Simulation summary

Hf5Ca12GeO24 in #10 was studied in r2SCAN+U, scaled to measurement, where its Eem(Mn²⁺) from r²SCAN+U equals 1.62 eV.
Within DFT-r2SCAN, Er3Ru2Ge2Si in Cmcm (remark: 4f moments left out) is found to have a total magnetic moment per atom of 0.00 μB per atom.
V4B3N in #63 was studied in DFT-r2SCAN, where its elastic shear modulus equals 235 GPa and its elastic modulus equals 549 GPa.
Within DFT-r2SCAN, Ac2O2S in #164 is found to have a total magnetic moment per atom of 0.00 μB per atom.
Zn7Ge(SH)8Cl8 in P1 was studied in DFT-r2SCAN, where its cell volume per atom equals 21.3 Å³/atom.
spinel CdAl2O4 in Fd-3m was studied in DFT-r2SCAN, where its calculated direct gap Eg^dir equals 3.41 eV.
NiSn3As4 (nickel tin arsenide) in #121 was studied in r2SCAN+rVV10, where its total magnetic moment per atom equals 0.00 μB per atom.
Within DFT-r2SCAN, the (201) surface of Ba3ZnO4 in Cmm2 is found to have a surface formation energy of 0.47 J/m^2.
ilmenite TiCdO3 in #148 was studied in DFT-r2SCAN, where its cell volume per atom equals 11.8 Å³/atom. As measured, it has a volume of 11.85 Å³/atom (diffraction).
Within DFT-r2SCAN, GeOsS in #31 is found to have an electronic part of the relative permittivity at the r²SCAN level of 16.20.
rock-salt TiN in Fm-3m was studied in DFT-r2SCAN, where its ρ_calc equals 5.42 g cm⁻³, its cohesive energy Ec equals 6.68 eV per atom and its Fermi-level density of states equals 0.407 per eV per atom. Experimentally, it has a density of 5.43 g/cm³ (face-centred cubic) and a cohesive energy of 305 kcal/mol.
Within DFT-r2SCAN, HoPdSb in Pnma is found to have a cell volume per atom of 21.8 Å³/atom.
Within r2SCAN+D4, Hf5Te2 (hafnium telluride) in #139 is found to have a total magnetic moment per atom of 0.00 μB per atom.
Within DFT-r2SCAN, a Ca4Sr4Ba4H5F19(112) slab in #111 is found to have a surface formation energy of 0.41 J/m^2.
Gd2GeO5 in P21/c was studied in DFT-HSE06, where its calculated direct gap Eg^dir equals 5.63 eV.
Within r2SCAN+U, Zn11Fe6Ti6O32 (zinc iron titanium oxide) in #146 is found to have a calculated bandgap of 1.99 eV.